Calculated properties

Compound	Space group	System	Method	Atomic volume [A^3/atom]	lab value
Mg3ZnO4	C2/m	at 4.5 GPa	r2SCAN meta-GGA	9.1	-
MgLa4Zn	P4/mmm	-	PET-MAD-S 1.6 (machine-learned potential)	31.2	-
In6P3As2Sb	#25	-	HSEsol	27.2	-
In3AlN2As2	R3m	-	PET-OMat-S (machine-learned potential)	20.9	-
PtIn2	#225	biaxially strained by +1.2% in the (111) plane	BLYP	24.4	unstrained PtIn2 (Fm-3m): volume = 21.37 Å³/atom (diffraction)
MgZr3N	#47	-	GAM	19.2	-
Ti3GaB	#221	-	PET-OMat-S (machine-learned potential)	15.4	-
Zn2Hf2SO5	#1	-	r2SCAN meta-GGA	12.9	-
Mg2SnGeAs4	I-4	-	PET-OMAD-S (machine-learned potential)	26.1	-
Ge	-	-	GGA-PBEsol	22.9	volume = 22.64 Å³/atom (298 K, diffraction)
Pb4CdSTe4	#166	biaxially strained by +0.8% in the (0001) plane	HSE06 hybrid DFT	31.7	-
MnRu3Ga2	#164	-	GGA-PBEsol	13.1	-